Task: estimate the r2SCAN+rVV10 result for TaHfSe in #129.
Answer: modulus of rigidity (G) 53 GPa and elastic modulus (E) 130 GPa

Q: What does DFT-HSE06 give for CuBiOS in #129?
A: The calculated E_g^dir is 1.58 eV, the calculated band gap with SOC is 1.00 eV, the mass density is 8.31 g/cm^3 and the decomposition energy ΔE_d (compound minus competing phases) is -37 meV atom⁻¹.
Measurements on it find a band gap of 1.07 eV (powder, infrared diffuse reflectance).

Task: estimate the optB86b-vdW result for ScSe3 in #11.
Answer: interlayer sliding barrier 5.74 meV/Å²

Task: estimate the DFT-r2SCAN result for ZnPr6N4 in #63 (remark: 4f moments left out; the magnetic order is undecided).
Answer: maximum local magnetic moment 0.08 μB, μ_0M_s 0.02 T and magnitude of the spin polarization at the Fermi level 16 %

Q: What does DFT-HSE06 give for Cu3AsSeS3 in #8?
A: The N_v*K* for holes (HSE06) is 1.7, the hole mass m_h along the lowest-mass direction with the HSE06 hybrid functional is 0.50 m₀, the m_h* in the heaviest direction (HSE06) is 1.55 m₀, the minimum vertical separation between the two highest valence bands near the VBM (HSE06) is 0.03 eV, the assured HSE06 complexity factor for holes is 1.7 and the assured hole DOS mass m_dh calculated with the HSE06 hybrid functional is 1.02 m₀.

Task: estimate the DFT-r2SCAN result for IrBi2O6 in #136.
Answer: flatness of the minimum-surface-energy crystal shape 1, percentage area of the main crystallographic form in the equilibrium habit 51 % and area-averaged γ of the equilibrium crystal shape (ECS) 0.51 J/m2

Q: What does HSE06+D3 give for GaHg2AgTe4 in #121?
A: The calculated bandgap energy is 0.73 eV.

Q: What does optB86b-vdW give for In2SiS3 in P-1?
A: The heat of formation is -0.53 eV/atom.

Task: estimate the DFT-r2SCAN result for Mo6LaSe8 in #148.
Answer: cell volume per atom 21.3 Å^3/atom

Q: What does r2SCAN+rVV10 give for TiIrSn in F-43m?
A: The modulus of rigidity (G) is 43 GPa and the elastic modulus (E) is 118 GPa.

Task: estimate the DFT-r2SCAN result for Ti2CH in #166.
Answer: cell volume per atom 9.9 Å^3/atom

Q: What does DFT-r2SCAN give for the Ga2SrO4(100) surface in #14?
A: The surface energy σ is 1.10 J/m2.

Q: What does DFT-r2SCAN give for the andalusite-type Al2GeO5(011) surface?
A: The valence band maximum below the vacuum level is 7.80 eV.

Task: estimate the DFT-r2SCAN result for Ru4V3Si in #229.
Answer: maximum local magnetic moment 0.95 μB, μ_0M_s 0.28 T, magnitude of the spin polarization at the Fermi level 78 % and lowest energy among non-FM spin configurations, referenced to FM 35 meV per magnetic atom

Q: What does DFT-r2SCAN give for the ordered Zr0.5Ti1.5Sb(112) surface in #107?
A: The surface energy σ is 1.35 J/m2.

Q: What does a fit to the RPA's screening (on r2SCAN's bands) give for Al22Mg7O40 in #8?
A: The reciprocal screening length is 1.44 Å⁻¹.